DFT results

rhombohedral zirconium lead boride (Zr<sub>2</sub>PbB) [R-3m]; DFT-PBEsol; volume: 19 Å³/atom
orthorhombic intermetallic MnFe<sub>3</sub>Pd<sub>3</sub>Ni [Pmm2], at 8 GPa; DFT-PBEsol; theoretical band gap: 0.0 eV
monoclinic intermetallic CuAg<sub>5</sub>Sn<sub>2</sub> [Pm], -1.5% uniaxial strain along [001]; DFT-r2SCAN; near-Fermi-level density of states (DOS, window half-width ≈ 0.2 eV): 0.257 states/eV per atom
hexagonal manganese telluride (MnTe) [P6<sub>3</sub>/mmc], -2% biaxial strain in the (0001) plane; MACE-MPA-0 (machine-learned potential); volume: 24 Å³/atom [measured: unstrained MnTe (P63/mmc): volume = 24.89 Å³/atom (diffraction)]